Calculated properties

[r²SCANh] Mg4ZnGe4Te9 [R3m]: mean atomic volume = 31 Å³ per atom
[r2SCAN] BeAlSiO3N [Pm]: mean atomic volume = 10 Å³ per atom
[r2SCAN] ZnBe3Te4 [I212121]: mean atomic volume = 24 Å³ per atom
[r2SCAN] V4O5 [I4/m]: mean atomic volume = 10 Å³ per atom
[r²SCAN+U] KCuO2 [I41/amd]: mean atomic volume = 19 Å³ per atom [experiment: KCuO2 (Cmcm): volume = 17.39 Å³/atom (diffraction)]
[r2SCAN] Ga2TeSeCl2 [P21]: mean atomic volume = 28 Å³ per atom
[r²SCAN+D4] WSi2 [P63/mmc]: mean atomic volume = 15 Å³ per atom [experiment: WSi2 (I4/mmm): volume = 13.48 Å³/atom (diffraction)]
[r²SCAN+rVV10] In2P2O7 [P21/c]: mean atomic volume = 14 Å³ per atom [experiment: volume = 14.54 Å³/atom (diffraction)]
[r²SCAN+U] Mn2TiO6 [P-31m]: mean atomic volume = 10 Å³ per atom
[r2SCAN] CsCo2As2 [P-3m1]: mean atomic volume = 23 Å³ per atom
[r²SCAN+rVV10] TiOS [I4/m]: mean atomic volume = 15 Å³ per atom
[r²SCAN+U+rVV10] NiO2 [Fd-3m]: mean atomic volume = 10 Å³ per atom
[r2SCAN] Ba2Ta6Nb9O32 [R-3]: mean atomic volume = 13 Å³ per atom
[r2SCAN] CaCuB3As [I4/mmm]: mean atomic volume = 13 Å³ per atom
[r2SCAN] LiTiNbO5 [I4/m], spin-unpolarized: mean atomic volume = 12 Å³ per atom
[r2SCAN] BiSiBO5 [P31]: mean atomic volume = 11 Å³ per atom